Computed values

r²SCAN+rVV10 run on hexagonal BeHfAs (P-6m2, hexagonal) finished: shear modulus = 40 GPa, tensile modulus = 108 GPa
r²SCAN, with independent particles run on cubic Nb4Ti4Pb3Ba4O24 (P-43m, cubic) finished: 248 nm k value of the film = 1.52, real part of the film's complex refractive index at 248 nm = 2.82
DFT-r2SCAN run on hexagonal LiC8 (P6/mmm, hexagonal) finished: magnetization M = 0.00 Bohr magnetons per atom
DFT-r2SCAN run on BeSiO3 (Aem2) finished: average volume per atom = 10.5 Å3/atom
r²SCAN+rVV10 run on (110) monoclinic CuLiK3SiAs3 surface (P21/m, monoclinic) finished: γ_surf = 0.52 J/m²
r²SCAN+rVV10 run on CrC2O4F6 (R-3m) finished: magnetization M = 0.00 Bohr magnetons per atom
r²SCAN+rVV10 run on Cs4Te3SeS2 (P1), (010) surface finished: γ_surf = 0.27 J/m²
r²SCAN+rVV10 run on tetragonal ZrRb2As2 (P-4m2, tetragonal) finished: static dielectric constant κ = 13.1
DFT-HSE06 run on La3YO6 (R-3) finished: magnetization M = 0.00 Bohr magnetons per atom
DFT-r2SCAN run on cubic Zr3MgN (Pm-3m, cubic) finished: ρ_ph(300 K) along the best-conducting direction (r2SCAN, SOC-corrected where applicable) = 33.14 μΩ-cm
DFT-r2SCAN run on SrPt3O4 (Pm-3n) finished: formation enthalpy = -1.21 eV/atom
r²SCAN+U run on orthorhombic MoSmO3 (Cmcm, orthorhombic) finished: average volume per atom = 12.5 Å3/atom
DFT-HSE06 run on triclinic Ti5Sc2O13 (P-1, triclinic) finished: calculated smallest direct gap = 3.89 eV
DFT-r2SCAN run on orthorhombic BeRuSi (Fdd2, orthorhombic), temperature: 300 finished: maximum directional lattice thermal conductivity at 300 K from the Boltzmann transport equation with r2SCAN = 27.60 W/(m K), isotope-pure κ_ph at T = 300 K, averaged over directions (BTE, r2SCAN) = 25.75 W/(m K), four-phonon scattering fraction for heat-carrying modes at 300 K from the Boltzmann transport equation with r2SCAN = 2.0 %, Λ_50 at 300 K (phonon BTE, r2SCAN) = 66.6 nm, κ_ph,a (300 K, r2SCAN BTE) = 27.60 W/(m K), κ_lat,b (300 K, BTE, r2SCAN) = 24.29 W/(m K)
DFT-r2SCAN run on tetragonal InAgSr2As2H2 (P-4m2, tetragonal) finished: average volume per atom = 20.4 Å3/atom
DFT-HSE06 run on monoclinic Te3O8 (C2, monoclinic), temperature: 300 finished: largest eigenvalue of the κ_l tensor at 300 K (HSE06 + BTE) = 10.28 W/(m K), mean phonon thermal conductivity κ_ph at 300 K for isotopically pure material (Boltzmann transport, HSE06) = 8.15 W/(m K), proportion of heat-carrying phonon scattering due to 4-phonon interactions at 300 K (Peierls-Boltzmann equation, HSE06 hybrid functional) = 9.1 %, phonon MFP at 50% of cumulative κ_L at 300 K from the HSE06 Boltzmann transport equation = 44.1 nm, a-axis lattice thermal conductivity at 300 K (BTE, HSE06) = 4.25 W/(m K), lattice thermal conductivity along the b axis at 300 K from the Boltzmann transport equation with HSE06 = 9.67 W/(m K)
DFT-r2SCAN run on Ta4C3SCl (R3m) finished: bulk modulus B = 86 GPa
DFT-HSE06 run on HgZn2Te3 (Cc) finished: magnetization M = 0.00 Bohr magnetons per atom
r²SCAN+rVV10 run on tetragonal NbTi2Zr2Ba5N10 (P4, tetragonal) finished: bulk modulus B = 115 GPa
B3LYP run on monoclinic ScY2TlK2S6 (C2/m, monoclinic) finished: calculated smallest direct gap = 3.85 eV, crystallographic density D_x = 3.70 g/cc, energy above the convex hull of competing phases = 8 meV/atom
DFT-r2SCAN run on triclinic GaIn8Cu3Se14 (P1, triclinic), temperature: 300 finished: c-axis lattice thermal conductivity at 300 K from the Boltzmann transport equation with r2SCAN = 0.81 W/(m K)
DFT-HSE06 run on hexagonal SnNaSb (P63mc, hexagonal) finished: calculated E_g = 0.32 eV
DFT-r2SCAN run on Ba3Tm2Lu2O9 (R3) finished: average volume per atom = 16.2 Å3/atom
r²SCAN+rVV10 run on cubic PtMg (Pm-3m, cubic), without spin polarization finished: formation enthalpy = -0.85 eV/atom; vs experimental value: PtMg (P213): formation enthalpy = -157 kJ/mol (give or take 0.022, at 298 K, by solution calorimetry)